First-principles data

v2-sregTM predicts that hexagonal vanadium monoselenide (space group P63/mmc) ((10-10) in-plane biaxial strain of +2.4%, no out-of-plane cell relaxation) (remark: not the ground state) has a calculated Eg of 0.00 eV.
HSE12 gives triclinic Ni12AlAgCu2 (space group P-1) a density of electronic states g(E) within roughly 0.4 eV on either side of the Fermi level of 0.191 states/eV per atom, a spin polarisation of the electronic states near the Fermi level of 7.09 % and a maximum spin magnetic moment on a single atom of 0.966 Bohr magnetons.
GGA-PBEsol gives Mg2Lu2O5 (space group P63/mmc) an electron effective mass m* of 0.38 mₑ.
HISS predicts that monoclinic MnWCo3 (space group Cc) (at the lattice parameters of TaWCo3) has a net magnetic moment μ of 1.65 μ_B/atom.
HSE gives tetragonal Fe3Pt12Al (space group P4/mmm) (biaxial ε∥ = +1.5%, (001) plane) (remark: doubtful) a V/N of 14.8 A^3/atom.
LDA+U gives magnesium oxide a V/N of 9.0 A^3/atom. In the lab, it shows a volume of 9.44 Å³/atom (diffraction).
rVV10 gives hexagonal ZrVS2Se2 (space group P-6m2) a density of electronic states g(E) within roughly 0.2 eV on either side of the Fermi level of 0.324 states/eV per atom, a spin polarisation of the electronic states near the Fermi level of 8.52 % and a maximum spin magnetic moment on a single atom of 1.090 Bohr magnetons.
SevenNet-0 (machine-learned potential) predicts that tetragonal Ta4V2MnFe (space group P4/mmm) has a ΔHf of -0.16 eV/atom.
PET-OMAD-S (machine-learned potential) predicts that Ge7Si (space group P-4m2) (+2% uniaxial strain along [100]) has an elastic strain energy of 2.892 meV/atom and an applied uniaxial stress (σ > 0 for tension) of 2.018 GPa.
r²SCAN gives MnPtPd2 (space group P4/mmm) a ΔHf of -0.43 eV/atom.
r2SCAN+rVV10 gives trigonal ordered W0.5Mo0.5AsBr (space group P3m1) ((0001) in-plane biaxial strain of +2%, no out-of-plane cell relaxation) a calculated Eg of 0.64 eV.
DFT-LDA gives orthorhombic ordered Cd0.5Hg0.5S0.5Se0.25Te0.25 (space group Amm2) a V/N of 27.3 A^3/atom.